First-principles data

crystal, space group, case, theory, remark, result, lab value
SnSSe, "P-3m1, no. 164", -, HSE06@PBE, -, calculated E_g^dir 1.710 eV, -
AlIn2Sb3, "P3m1, no. 156", "neutral In vacancy (site 1 of 2), 24 atoms per supercell", PBE, -, calculated largest gap near E_F 0.252 eV; calculated occupied-unoccupied gap 0.000 eV, -
Nb2Ta2Sr3Ba2O15, "P3m1, no. 156", -, PBE, -, reciprocal of the direction-averaged inverse hole effective mass 1.443 m₀, -
MoTiPdS6, "Cm, no. 8", -, r²SCAN+rVV10, -, DOS within ~0.2 eV of E_F 0.176 states/eV per atom, -
Al5GaP6, P31m, -, PBE, -, average electronic part of the relative permittivity 8.539; polarization-averaged long-wavelength refractive index 2.922, -
rock-salt TiN, Fm-3m, "(110) surface, 10.4 Å film", PBE, -, work function Φ 3.2 eV, TiN (Fm-3m): work function 3.75 eV
Ga3AlP4, "P-42m, no. 111", +2.4% biaxial strain in the (001) plane, PBEsol, -, unit cell dimension a 5.576 Å; c lattice constant 5.325 Å, -
1T-tantalum diselenide, "P-3m1, no. 164", -, PBE+D3(BJ), -, heat of formation -0.8 eV/atom, -
half-Heusler SnAuMg, -, -, PET-MAD-S 1.6 (machine-learned potential), -, volume 22 Å3/atom, volume 21.95 Å³/atom (diffraction)
In3AgCu2Ni6, "P-6m2, no. 187", -, r²SCAN, -, DOS within ~0.4 eV of E_F 0.697 states/eV per atom; enthalpy of mixing ΔH_mix from the P-6m2 end members Ni2AgIn and Ni2CuIn 6.847 meV/atom, -
ZrBaTe6, "Amm2, no. 38", -, PBE+D3(BJ), -, heat of formation -0.7 eV/atom, -
β-MnO2, P42/mnm, -, PBEsol, not the ground state, heat of formation -1.7 eV/atom, "formation enthalpy -520.9 kJ/mol (pyrolusite, 298 K)"
IrLaSi3, "I4mm, no. 107", "neutral Ir vacancy, 45 atoms per supercell", r²SCAN, -, average outward displacement of the defect's nearest neighbors -0.005 Å; maximum displacement of a host atom from its unrelaxed position 0.172 Å, -
cesium lead chloride (CsPbCl3), "R3m, no. 160", -, PBEsol, -, volume 35 Å3/atom, CsPbCl3 (Pm-3m): volume 35.22 Å³/atom (diffraction)
MgCd2S3, Imm2, "(010) surface, 12.2 Å film", PBE, -, valence band maximum below the vacuum level 6.3 eV, -
Ag, Fm-3m, "(001) surface, 6.1 Å film", LDA, -, DOS within ~0.2 eV of E_F 0.345 states/eV per atom, -
Fe2CoPd, Pmma, -, PET-OMat-S (machine-learned potential), -, volume 13 Å3/atom, -
Ag3CuLi4S4, "I-42m, no. 121", -, PBEsol, -, volume 16 Å3/atom, -
NbW2S6, -, "Cl substituting for S (next to 1 Nb and 2 W) in a sheet, 1 in 30", optB88-vdW, doubtful: it includes the strain energy of another functional's geometry, substitution energy E_sub -0.2 eV, -
TiAl2MgO6, "P-3m1, no. 164", "neutral O vacancy (next to 1 Al), 40 atoms per supercell", PBEsol, "doubtful: the moment doesn't fit the electron count, so bands are partly filled on this k-mesh", total spin magnetic moment of the cell 0.865 μ_B; highest spin magnetic moment among all atomic sites 0.076 μ_B, -
ZrHfO3Te, "Pmm2, no. 25", "2D slab, 1 monolayer", PET-OMat-S+D3(BJ) (machine-learned potential), -, energy of cleavage 0.5 J/m2, -
MoWO6, "Amm2, no. 38", "2D slab, 1 monolayer", rev-vdW-DF2, doubtful: the gap is so narrow that the bands may be crossed or inverted, calculated E_g^dir 0.889 eV, -
Ga3PAs2, Imm2, "(100) surface, 7.9 Å film", PBEsol, -, nearest-neighbor distance averaged over all atoms 2.369 Å; vertical distance between the film's topmost and bottommost nuclei 6.491 Å; closest atom–atom distance 2.325 Å, -
AlGa3InP5(11-20) slab, "R3m, no. 160", thickness t = 7.8 Å, HSE06, -, conduction band minimum below the vacuum level 3.8 eV, -
AsSbI6, "R3, no. 146", "2D slab, 1 monolayer", SevenNet-0+D3(BJ) (machine-learned potential), -, energy of cleavage 0.2 J/m2, -
MoTaCN(11-20) slab, "P-6m2, no. 187", thickness t = 4.4 Å, PBEsol, -, work function Φ 4.1 eV, -
AlGaNiPd, "P4mm, no. 99", -, PBEsol, -, wavenumber of the lowest-lying optical phonon at the Brillouin zone centre (negative if imaginary) 106.2 cm-1, -
C, -, "N substituting for C in a sheet, 1 in 32", HSE03, -, work function Φ 3.5 eV, -
HfSnO4, P2/c, "(001) surface, 5.3 Å film", PBE, -, conduction band minimum below the vacuum level 3.9 eV, -
PtSnS4, "P2/m, no. 10", "2D slab, 2 ML", r²SCAN, -, conduction band minimum below the vacuum level 4.9 eV, -
rock-salt lutetium bismuthide(001) slab, "Fm-3m, no. 225", thickness t = 9.2 Å, PBEsol, -, DOS within ~0.2 eV of E_F 0.164 states/eV per atom, -
BiSbTe3, "R3m, no. 160", "2D slab, 3 ML", r²SCAN+rVV10, doubtful, conduction band minimum below the vacuum level 4.3 eV, -